With rev-vdW-DF2, we obtain for Mo4Se3Te5 (space group Pm) a volume of 23.8 Å³/atom.

Calculations on Mg2Cd2SeTe3 (space group Cm) (+1.6% uniaxial strain along [001]) with DFT-PBEsol yield a volume of 32.0 Å³/atom.

Measurements on GaN (P63mc) find a volume of 11.52 Å³/atom (diffraction). With DFT-PBE, we obtain for wurtzite GaN a volume of 11.8 Å³/atom.

With rev-vdW-DF2, we obtain for TiWTe4 (space group P-6m2) a volume of 26.4 Å³/atom.

With GFN1-xTB (tight binding), we obtain for Ga5AlAs6 (space group P3m1) a volume of 23.7 Å³/atom.

As measured, SnO2 (P42/mnm) has a volume of 11.97 Å³/atom (diffraction). Calculations on SnO2 (space group P3_221) with DFT-PBE yield a volume of 18.0 Å³/atom.

Calculations on ordered In0.375Ga0.625Sb (space group Pm) (-0.5% [001] uniaxial strain) with DFT-PBE yield a volume of 32.3 Å³/atom.

Calculations on Fe2CoNi5 (space group P4/mmm) with DFT-PBEsol yield a volume of 10.6 Å³/atom.